According to PBEsol, rhombohedral BaAg2Pb in No. 166 ([0001] axis strained uniaxially by -1%) has a lattice constant a of 4.924 Å, a lattice constant c of 16.34 Å, a density of 8.136 g/cm³, a mean distance to the nearest neighbour of 3.008 Å, a shortest distance from Ba to its first shell of neighbours of 3.317 Å and a longest distance from Ba to its first shell of neighbours of 3.936 Å.

According to r2SCAN, cubic LaTiO3 in Pm-3m has a lattice constant a of 3.936 Å, a density of 6.395 g/cm³, a mean distance to the nearest neighbour of 2.131 Å, a shortest distance from La to its first shell of neighbours of 2.783 Å and a longest distance from La to its first shell of neighbours of 2.783 Å. When it is measured, a = 3.92 Å (diffraction).